CuCrO2 [R-3m]
functional: AM05
atomic volume: 10 A^3/atom
measured: volume 10.91 Å³/atom (diffraction)

Cs2Cd3Te4 [Ibam]
functional: r2SCAN+rVV10, corrected for spin-orbit coupling
formation energy from the elements: -0.9 eV/atom

cubic KF [Fm-3m, #225], on the r2SCAN structure
functional: evGW0
computed band gap: 11.2 eV
measured: band gap 11.0 eV (NaCl structure, approximate value)

delafossite CuInO2 [R-3m]
functional: revPBE
remark: the highest polar mode's
frequency of the q = 0 transverse optical mode: 561 1/cm

orthorhombic Sn2BaS5 [Pccn, #56]
functional: PBE+D3
formation energy from the elements: -0.9 eV/atom

P2Se5 [P21/c]
functional: r2SCAN+D4
formation energy from the elements: 0.0 eV/atom

orthorhombic Ga2EuSe4 [Fddd, #70]
functional: BLYP
remark: in its own antiferromagnetic order
magnetic moment: 0.0 μB per atom

2H-MoSe2
functional: r2SCAN0, Reuss's bound, as under hydrostatic pressure
B_0: 17 GPa
measured: bulk modulus 45.7 GPa (2H, high-pressure X-ray diffraction)

orthorhombic InLaO3
functional: r2SCAN+rVV10
formation energy from the elements: -2.9 eV/atom

Mn2O3 [Pbca]
functional: r2SCANh
formation energy from the elements: -2.1 eV/atom
measured: formation enthalpy -958 kJ/mol (orthorhombic)

Tl2SnS3 [C2/m]
functional: HSEsol
computed band gap: 1.3 eV
measured: band gap 1.44 eV (indirect)

A15 GaCr3 [Pm-3n, #223]
functional: HSE06+D3
formation energy from the elements: -0.1 eV/atom
measured: formation enthalpy -47.1 kJ/mol (give or take 0.019, by high-temperature direct synthesis calorimetry)